GGA-PBE predicts that Ge5Si7 (space group P1) has a unit-cell parameter a of 3.952 angstrom, a cell parameter along the b axis of 6.848 angstrom and a lattice parameter c of 10.44 angstrom.
MACE-MPA-0 (machine-learned potential) predicts that a neutral iron-on-iridium antisite (FeIr) in cubic Ir₄CuFeSe₈ (space group F-43m, #216) (28-atom cell, from the pure elements) (remark: not the ground state) has a ΔEf of 0.2 eV.
HSE06 hybrid DFT gives orthorhombic TiHfPb₂O₆ (space group Pmm2, #25) a calculated largest spacing between adjacent energy levels near the Fermi level of 3.641 eV and a calculated energy gap between occupied and unoccupied states of 3.641 eV.
GGA-PBEsol gives the (010) surface plane of orthorhombic TaSrNO₂ (space group Pmc2₁, #26) (23.0 Å film) a calculated smallest valence-to-conduction band gap at the same k-point of 1.404 eV. In experiments on bulk TaSrNO2 (tetragonal perovskite, I4/mcm), the band gap is 2.1 eV (powder, diffuse reflectance).
PW91 predicts that monoclinic GaInN₂ (space group Cm, #8) has a calculated bandgap energy of 0.6 eV. Measurements on In0.5Ga0.5N (alloy, wurtzite, P63mc) find a band gap of 1.75 eV (film, 295 K, optical absorption).
DFT-LDA predicts that the (11-20) surface plane of rhombohedral Ge₃Si (space group R3m, #160) (7.9 Å film, hydrogen-capped) has a calculated bandgap energy of 1.1 eV.
DFT-LDA gives the (11-20) surface plane of rhombohedral TlSbPBr (space group R3m, #160) (7.9 Å film) (remark: doubtful: it includes the strain energy of another functional's geometry) a surface energy σ of 0.4 J m-2.
rev-vdW-DF2 gives Pt2SSe3 (space group P2/m) a V/N of 21 Å³/atom.
GGA-PBEsol predicts that Mg2CdZnO4 (space group P4/mmm) has a calculated energy gap between occupied and unoccupied states of 0.180 eV.
GGA-PBE gives a (0001)-oriented slab of rhodium(III) sulfide (Rh₂S₃) (about 8 Å thick, with Ir for the outermost Rh) a calculated bandgap energy of 0.1 eV.
PBE0@PBE gives lonsdaleite (C) (space group P63/mmc) a calculated bandgap energy of 5.1 eV. Experimentally, C (diamond, Fd-3m) has a band gap of 5.6 eV.
PET-OMat-S (machine-learned potential) predicts that the (11-20) surface plane of trigonal Cd₂AsBr (space group P3m1, #156) (8.9 Å film) has a surface energy σ of 0.1 J m-2.
GGA-PBE gives the (100) surface plane of orthorhombic HInO₂ (space group Pmn2₁, #31) (5.0 Å film) a surface energy σ of 1.2 J m-2.
PBE+D3(BJ) predicts that bismuth at the selenium position (BiSe) in trigonal Ga₄TeSeS₂ (space group P3m1, #156) (1 in 4) (remark: doubtful) has a calculated largest spacing between adjacent energy levels near the Fermi level of 0.473 eV.
r2SCAN meta-GGA gives the (11-20) surface plane of rhombohedral Ti₃ZrN₄ (space group R-3m, #166) (6.1 Å film) a calculated bandgap energy of 0.0 eV.
GGA-PBEsol gives Sn substituting for In in LaPd2In (space group P63/mmc) (1 in 8) a mean density of states in a window of roughly ±0.4 eV centred on EF of 0.540 states/eV per atom.
GGA-PBEsol predicts that monoclinic Sn₃CdZn₂O₆ (space group Cm, #8) has an average distance between Cd and its 4 nearest neighbours of 2.265 angstrom and an average distance between Zn and its 4 nearest neighbours of 2.097 angstrom.
PET-OMat-S (machine-learned potential) predicts that tin at the nitrogen position (SnN) in zinc-blende gallium nitride (space group F-43m, #216) (1 in 27) has a ΔE_sub of 7.8 eV.
PET-MAD-S 1.6 (machine-learned potential) gives CsKF2 (space group P4/mmm) (remark: doubtful: the cell and its end members may not have kept one structure) an enthalpy of mixing ΔH_mix from the Fm-3m end members CsF and KF of 65.98 meV/atom.
GFN1-xTB (tight binding) gives Cl substituting for S (site 3 of 5) in TaMo3S5Se3 (space group Pm) (10% Cl) a mean density of states in a window of roughly ±0.4 eV centred on EF of 0.185 states/eV per atom.
PET-OMAD-S (machine-learned potential) gives monoclinic rubidium germanium chloride (RbGeCl₃) (space group P2₁/m, #11) a formation energy per atom of -1.3 eV per atom.
WC gives the (001) surface plane of orthorhombic cesium strontium bromide (CsSrBr₃) (space group Pnma, #62) (12.1 Å film) an electron affinity of 2.0 eV.
GGA-PBE predicts that a neutral S-on-Mg antisite (site 3 of 3) in Mg6ZnS7 (space group R-3m) (42-atom cell) has an average outward breathing displacement of the defect's nearest neighbours of 0.089 angstrom and a maximum host-atom displacement of 0.236 angstrom.
r2SCAN meta-GGA gives the (10-10) surface of BaCl2 (space group P-62m) (6.9 Å film) an electron affinity of 1.8 eV.
GGA-PBE gives a (10-10)-oriented slab of silver (Ag) (about 7 Å thick) (remark: doubtful) a mean density of states in a window of roughly ±0.2 eV centred on EF of 0.266 states/eV per atom.
LAK gives chlorine at the nitrogen position (ClN) in tetragonal Zr₃CN₂ (space group I4/mmm, #139) (1 in 10) (remark: doubtful: it includes the strain energy of another functional's geometry) a ΔE_sub of 3.4 eV.
WC gives the (110) surface plane of cubic magnesium oxide (MgO) (space group Fm-3m, #225) (4.5 Å film) a calculated bandgap energy of 1.3 eV. In the lab, bulk MgO (Fm-3m) shows a band gap of 7.8 eV (direct).
PW91 predicts that Mg3Sn2SiN6 (space group P31m) (remark: doubtful: it includes the strain energy of another functional's geometry) has an enthalpy of mixing ΔH_mix from the P3m1 end members MgSnN₂ and MgSiN₂ of -32.35 meV/atom.
GGA-PBEsol predicts that tin at the aluminum position (SnAl) in rhombohedral ruthenium aluminide (RuAl) (space group R-3m, #166) (under -1.5% of biaxial strain in the (111) plane, 1 in 16) has a unit-cell parameter a of 4.145 angstrom, a lattice parameter c of 5.257 angstrom, an average nearest-neighbor distance at the 8-coordinate dopant site of 2.608 angstrom and a volume change per atom of 0.934 %.
r2SCAN meta-GGA gives orthorhombic sodium carbide (NaC) (space group Immm, #71) a highest zone-center phonon frequency of the computed cell of 1908 cm-1.
PET-MAD-S 1.6 (machine-learned potential) predicts that gallium at the silicon position (GaSi) (10-fold site) in rhombohedral CuPdSi₂Ge₂ (space group R3m, #160) (1 in 8) has a ΔE_sub of -0.8 eV.
PET-MAD-S 1.6 (machine-learned potential) gives phosphorus at the carbon position (PC) in rock-salt hafnium carbide (1 in 16) a ΔE_sub of 0.2 eV.